La2Zr2BiSb (Fmm2, #42) by vdW-DF-cx -> average volume per atom 28 Å^3/atom
Mn4Rh3AuSb4 (P-43m, #215) by GGA-PBEsol -> average volume per atom 19 Å^3/atom
ZnCdHg2Te4 (Cm, #8) by PET-OMAD-S (machine-learned potential) -> average volume per atom 33 Å^3/atom
CoCu3Al4 (P4/mmm) by r2SCAN meta-GGA -> average volume per atom 13 Å^3/atom
Hf2Fe2IrRhAl2 (P-4m2) by HSE12 -> average volume per atom 14 Å^3/atom
YbPtGe (Pnma) by r2SCAN meta-GGA -> average volume per atom 19 Å^3/atom
rubidium iodate (Pmn2_1, #31) by r2SCAN meta-GGA -> average volume per atom 19 Å^3/atom [lab value: RbIO3 (Pm-3m): volume 18.47 Å³/atom (diffraction)]
Al3InNPAs2 (Pmm2, #25) by GGA-PBEsol -> average volume per atom 20 Å^3/atom
face-centered cubic actinium by r2SCAN meta-GGA -> average volume per atom 46 Å^3/atom
Cs2CaMgBi2 (P-4m2) by GGA-PBEsol -> average volume per atom 40 Å^3/atom
Fr5HF4 (I4/m, #87) by r2SCAN+D4+SOC -> average volume per atom 30 Å^3/atom
Ba2MgAu (P4/mmm, #123) by GGA-PBEsol -> average volume per atom 34 Å^3/atom